First-principles data

Hf2TiCN2 [P-3m1] / SevenNet-0 (machine-learned potential) / lowest optical phonon at the zone centre (negative if imaginary): 100.8 cm⁻¹
GeO6SiZr [P2, monoclinic] / MACE-MPA-0 (machine-learned potential) (remark: without LO-TO splitting) / top optical phonon: 979 cm-1
CCo2 [Pnnm, orthorhombic], +1.5% shear strain between [001] and [010] / PBEsol / density of states within about 0.2 eV of the Fermi level: 0.938 states/eV per atom / energy relative to the unstrained cell: 0.662 meV/atom / shear stress: 1.590 GPa
B2 PdAl [Pm-3m], at 20 GPa / PET-OMAD-S (machine-learned potential) / volume: 12.7 Å³/atom
H4Mg3O5 [P-3m1, trigonal] / GW (G0W0@PBE) / calculated smallest direct gap: 6.591 eV
D023 MnPd3, no spin / r2SCAN / density of states within about 0.4 eV of the Fermi level: 1.948 states/eV per atom
AlGaO3 [R3c, rhombohedral], +0.75% biaxial strain in the (10-10) plane / PBE / calculated band gap: 3.79 eV; vs measured: AlGaO3 (alloy, R-3c): band gap 6.45 eV (film, XPS energy-loss onset)
Co4Mn5Pt [P4/mmm, tetragonal] / revTPSS / net moment: 2.11 μB/atom
half-Heusler BiLuPt / SevenNet-0 (machine-learned potential) / energy of formation: -1.01 eV/atom
N2NbTa [P-3m1, trigonal] / PET-OMat-S (machine-learned potential) / energy of formation: -0.95 eV/atom
BaSrF4 [P4/mmm], +1% biaxial strain in the (100) plane / PBE+D3(BJ) / volume: 18.8 Å³/atom
AlBGa2N4 [Cm, monoclinic], at 1.5 GPa / vdW-DF-cx (remark: doubtful) / hole mass (harmonic mean over directions): 0.707 m_e
Ga2N3Sc [P6_3mc, hexagonal] / LDA / hole mass (harmonic mean over directions): 0.629 m_e
CdGeSe2 [P4mm, tetragonal] / rVV10 / density of states within about 0.2 eV of the Fermi level: 0.254 states/eV per atom / mean Fermi velocity: 4.080 10⁵ m/s
B7N8Sb [Pmm2, orthorhombic], on the lattice of AlB7N8 / r2SCAN+rVV10 / density of states within about 0.4 eV of the Fermi level: 0.165 states/eV per atom
CrVSe4 [Imma], at 1 GPa / PBE / density of states within about 0.4 eV of the Fermi level: 0.674 states/eV per atom / spin polarisation near the Fermi level: 61.92 % / largest spin moment on one atom: 2.499 μB
MoN2W [P-3m1, trigonal], -1% biaxial strain in the (0001) plane / MACE-MPA-0 (machine-learned potential) / energy relative to the unstrained cell: 6.223 meV/atom / mean in-plane stress, positive in tension: -10.31 GPa
zinc blende GeSi, +2.4% biaxial strain in the (110) plane, other dimensions held / PET-OMAD-S (machine-learned potential) / energy relative to the unstrained cell: 13.38 meV/atom / mean in-plane stress, positive in tension: 4.038 GPa
Cd3SSe2 [Cm, monoclinic], -1% uniaxial strain along [001] / Stillinger-Weber (force field) / energy relative to the unstrained cell: 0.804 meV/atom / uniaxial stress, positive in tension: -0.962 GPa
purple plague (Al2Au) [Fm-3m, cubic] / r2SCAN / bulk modulus: 119 GPa
Hf2O8TiZr [C222, orthorhombic], +0.5% biaxial strain in the (001) plane / PBE / mean electron mass: 0.90 m_e
Cl2KNa [P4/mmm, tetragonal] / PBE / calculated band gap: 4.65 eV
Hf3N8Si3 [R3, rhombohedral] / LDA / density: 7.716 g/cm³ / mean distance to the nearest neighbour: 1.796 Å / lattice constant a: 9.073 Å / lattice constant c: 6.628 Å / mean distance from the Hf site to its 4 nearest neighbours: 2.071 Å
CCaFKO3 [P-6m2, hexagonal], +2% biaxial strain in the (0001) plane, other dimensions held / r2SCAN (remark: doubtful) / hole mass (harmonic mean over directions): 1.670 m_e
rock-salt PbTe [Fm-3m], +0.75% uniaxial strain along [111] / GFN1-xTB (tight binding) / energy relative to the unstrained cell: 0.236 meV/atom / uniaxial stress, positive in tension: 0.311 GPa
CdSeMoO6, sheet, +1.5% biaxial strain in its plane / r2SCAN / ionization energy: 8.86 eV
Ag2Al2CoTi [Amm2, orthorhombic] / r2SCAN / density of states within about 0.2 eV of the Fermi level: 0.550 states/eV per atom
Mg5ZnO6 [C2/m], +1.2% biaxial strain in the (001) plane / PBE+D3 (remark: doubtful) / hole mass (harmonic mean over directions): 2.148 m_e
Ge3Si [P3m1], +1.5% biaxial strain in the (0001) plane / Tersoff (force field) / lowest optical phonon at the zone centre (negative if imaginary): 72.17 cm⁻¹
BeInN [Cmce, orthorhombic] / PET-MAD-S 1.6 (machine-learned potential) (remark: without LO-TO splitting) / top optical phonon: 1065 cm-1
HfSiC2 [P3m1] / AM05 / volume: 12.9 Å³/atom
In3P2As [I-4m2], -1.6% biaxial strain in the (100) plane / PBEsol / energy relative to the unstrained cell: 5.137 meV/atom / mean in-plane stress, positive in tension: -1.971 GPa